According to rev-vdW-DF2, InGa7Se7S (P3m1) (at 4.5 GPa) has a calculated VBM–CBM gap of 0.7 eV.

At the DFT-PBEsol level, the Mg-La-Ru compound MgLa3Ru (Pm-3m) shows a mean atomic volume of 33 Å³/atom.

At the DFT (r2SCAN) level, iridium silicide (IrSi) (P21/c) (biaxial ε∥ = -2.4%, (001) plane) shows a density of states within about 0.2 eV of the Fermi energy of 0.119 states/eV per atom, an E(ε) − E(0) of 20.47 meV/atom and a mean biaxial stress (tension positive) of -9.969 GPa.

According to DFT (LDA), Ga2TeS (P4/mmm) (remark: without LO-TO splitting) has a highest-frequency Γ mode without LO–TO splitting of 201 cm⁻¹.

At the v2-sregTM level, lanthanum cobalt copper oxide (La2CoCuO6) (R-3) shows a net spin moment of 0.2 μ_B/atom.

At the DFT (r2SCAN) level, the Nb-Mo-Al compound Nb2MoAl12 (Cm) (under uniaxial strain of +0.5% in the [010] direction) shows a longest Mo–X distance (X = first-shell neighbor) of 2.837 Å and a ⟨ε⊥⟩ of -0.112 %.

According to DFT-PBEsol, barium europium antimonide (Ba2EuSb2) (P-3m1) has an a-axis length of 5.640 Å, a unit-cell parameter c of 7.231 Å, a D_calc of 5.587 g/cc and an average nearest-neighbor distance of 3.396 Å.

According to DFT (r2SCAN), La2ZnPtO6 (P21/c) (remark: doubtful) has a conduction-band effective mass of 1.20 m_e.

According to rev-vdW-DF2, PdS6Br2 (P-1) (-0.5% uniaxial strain along [001]) (remark: doubtful) has a conduction-band effective mass of 1.08 m_e.

According to DFT (r2SCAN), ZrTe (P-6m2) has an a-axis length of 3.806 Å, a unit-cell parameter c of 3.868 Å, a D_calc of 7.487 g/cc and an average nearest-neighbor distance of 2.927 Å. Experimentally, it has a = 3.764, c = 3.86 Å (295 K, powder X-ray diffraction).

According to GAM, HoSe (I4/mmm) has a density of states within about 0.4 eV of the Fermi energy of 4.321 states/eV per atom and a largest local magnetic moment (spin contribution) of 3.112 μ_B.

At the rVV10 level, C22H12O4 (P-1) (remark: doubtful: the cell isn't fully relaxed) shows a VRH shear modulus G of 5.46 GPa, an aggregate Young's modulus Y (VRH) of 14.47 GPa and a Poisson's ratio νH in the Hill approximation of 0.325.

At the rVV10 level, CBrN (R3m) shows a conduction-band effective mass of 0.85 m_e.

At the DFT (r2SCAN) level, calcium magnesium carbide (Ca3MgC6) (Pm) shows an a-axis length of 5.731 Å, a b-axis length of 4.097 Å, a unit-cell parameter c of 6.720 Å, a D_calc of 2.283 g/cc, an average nearest-neighbor distance of 1.751 Å and a conventional unit-cell parameter β of 93.30 °.

According to DFT-PBEsol, rubidium silver titanium selenide (Rb2Ag2TiSe4) (C222) has a mean atomic volume of 28 Å³/atom.

According to DFT-PBEsol, the Fe-Ga compound Fe2Ga (P-3m1) has a mean atomic volume of 12 Å³/atom.

At the DFT-PBEsol level, Hf3Sn (Pm-3m) shows a calculated VBM–CBM gap of 0.0 eV.

According to DFT (r2SCAN), CaCN2 (P63/mmc) has a reciprocal of the direction-averaged inverse hole effective mass of 0.881 m_e, a VRH shear modulus G of 18.19 GPa, an aggregate Young's modulus Y (VRH) of 50.54 GPa, a c11 of 104.3 GPa and a c12 of 40.45 GPa.

At the DD-r2SCANH level, C10H18 (P21/c) shows a calculated VBM–CBM gap of 9.6 eV.

At the hybrid DFT (HSE06) level, Ge2N2O (Cmc21) (under uniaxial strain of -0.75% in the [100] direction) shows a longest O–X distance (X = first-shell neighbor) of 1.749 Å and a ⟨ε⊥⟩ of 0.147 %.

According to DFT (LDA), the Hf-Ti-Mo-Co compound HfTiMoCo (P4mm) has a density of states within about 0.2 eV of the Fermi energy of 0.968 states/eV per atom and a ⟨vF⟩ of 2.885 10⁵ m/s.

At the PET-OMat-S (machine-learned potential) level, the Sr-Pd-Ga-Al compound SrPd2GaAl (I-4m2) shows a VRH shear modulus G of 19.85 GPa, an aggregate Young's modulus Y (VRH) of 54.40 GPa, a c11 of 92.50 GPa, a c12 of 51.46 GPa, a c13 of 62.97 GPa and a c33 of 92.79 GPa.

According to MACE-MPA-0 (machine-learned potential), hafnium vanadium nitride (Hf3V4N7) (C2/m) (in the Hf3Nb4N7 lattice) has a bulk modulus B0 of 137 GPa.

According to PBEsol+SOC, Ti2FeIr2CuGa2 (P-4m2) (biaxial ε∥ = -1%, (001) plane) has a density of states within about 0.2 eV of the Fermi energy of 0.530 states/eV per atom, a largest local magnetic moment (spin contribution) of 0.920 μ_B and a magnitude of the largest atomic orbital magnetic moment of 0.014 μ_B.

At the DFT (r2SCAN) level, Mn2SiGe (P21) (biaxial ε∥ = -0.8%, (001) plane) shows a net spin moment of 1.1 μ_B/atom. When unstrained MnSi0.5Ge0.5 (alloy, B20 cubic chiral, P213) is measured, the saturation moment per atom is 0.5 μB (high-field magnetization).

According to DFT (r2SCAN), HfZrSi4C6 (Cm) has a conduction-band effective mass of 0.33 m_e.

At the PET-MAD-S 1.6 (machine-learned potential) level, gold copper titanium telluride (Au2CuTiTe4) (I-42m) shows a ΔEf of -0.2 eV per atom.

According to DFT-PBEsol, hafnium zinc gallium nitride (Hf4ZnGaN2) (P-6m2) (under uniaxial strain of +2% in the [11-20] direction) has a mean atomic volume of 15 Å³/atom.

At the MACE-MPA-0 (machine-learned potential) level, the Sc-Ti-Ru-In compound Sc5TiRu8In2 (P2/m) shows a bulk modulus B0 of 146 GPa.

At the DFT (r2SCAN) level, Re3Ge (Pm-3n) shows a lowest optical phonon frequency at Γ (imaginary shown as negative) of -68.23 cm⁻¹.

According to HSE12s, hafnium titanium vanadium selenide (HfTiVSe6) (P3m1) has a net spin moment of 0.1 μ_B/atom.

According to HSE06+D3(BJ), C22H24Se4 (P-1) (remark: doubtful) has a conduction-band effective mass of 4.47 m_e.